DFT results

Calculations on Pd₂TeSeS₂ in P2₁, monoclinic (2/2 superlattice) with DFT (PBEsol) yield an energy of formation of -0.28 eV/atom.
With DFT (PBEsol), we obtain for CuNi in P3̄m1, trigonal (4/4 superlattice) a volume of 10.9 Å³/atom.
Calculations on 2H-CrS₂ with r2SCAN+D3(BJ) yield a volume of 16.2 Å³/atom.
Calculations on Sc₂Ru₃Co in R3̄m, rhombohedral with LDA+SOC yield a density of states within about 0.4 eV of the Fermi level of 1.144 states/eV per atom, a largest spin moment on one atom of 0.365 μB and a largest orbital moment on one atom, in size of 0.049 μB.
With PET-MAD-S 1.6 (machine-learned potential), we obtain for ordered WSi₀.₅Ge₁.₅ in Amm2, orthorhombic a shear modulus (Hill average) of 145.1 GPa, a Young's modulus (Hill average) of 344.1 GPa, a Poisson's ratio (Hill average) of 0.186, a longitudinal speed of sound in a polycrystal of 5.684 km/s, a transverse speed of sound in a polycrystal of 3.531 km/s and an elastic Debye temperature of 474.2 K.
Calculations on ordered IrSn₀.₅Ge₀.₅ in P6̄m2, hexagonal (3/3 superlattice) with DFT (r2SCAN) yield a density of states within about 0.4 eV of the Fermi level of 0.366 states/eV per atom.
With DFT (PBEsol), we obtain for TiRh2 in C2/m a density of states within about 0.4 eV of the Fermi level of 0.742 states/eV per atom.
With TASK, we obtain for Ir3PtNi2 in P3m1 a net moment of 0.38 μB/atom.
With hybrid DFT (HSE06), we obtain for GaNbO₄ in P2/c, monoclinic an energy of formation of -2.47 eV/atom.
With DFT (LDA), we obtain for Ta₄MoWFe₂ in P4/mmm, tetragonal (1/1 superlattice) a density of states within about 0.4 eV of the Fermi level of 0.755 states/eV per atom, a spin polarisation near the Fermi level of 8.93 %, a shear modulus (Hill average) of 84.13 GPa, a Young's modulus (Hill average) of 227.8 GPa, an elastic constant C11 of 405.5 GPa and an elastic constant C12 of 195.4 GPa.
With DFT (PBEsol), we obtain for Ga2AsP in Pca21 (2 + 2 superlattice) a volume of 21.3 Å³/atom.
Calculations on RuWO₄ in P4̄2₁m, tetragonal (2/2 superlattice) with DFT (r2SCAN) yield a density of 8.859 g/cm³, a mean distance to the nearest neighbour of 1.934 Å, a lattice constant a of 4.769 Å, a lattice constant c of 5.750 Å, a mean distance from Ru to its 6 nearest neighbours of 2.025 Å and a mean distance from W to its 6 nearest neighbours of 1.975 Å.
With hybrid DFT (HSE06), we obtain for ordered Nb₃Te₀.₅S₀.₅ in F4₁32, cubic (2/2 superlattice) an energy of formation of -0.26 eV/atom.
With vdW-DF-C09, we obtain for ZrTiIr in Imma, orthorhombic a density of states within about 0.4 eV of the Fermi level of 0.799 states/eV per atom.
Calculations on CaCdO₂ in P4/mmm, tetragonal (1/1 superlattice) with GW (G₀W₀@r2SCAN) yield a computed band gap of 1.62 eV. Experiment gives Cd0.5Ca0.5O (alloy, Fm-3m) an optical gap of 2.83 eV.
With r2SCAN+rVV10, we obtain for LaRuIrAsSi in P4mm, tetragonal (1/1 superlattice) a volume of 18.0 Å³/atom.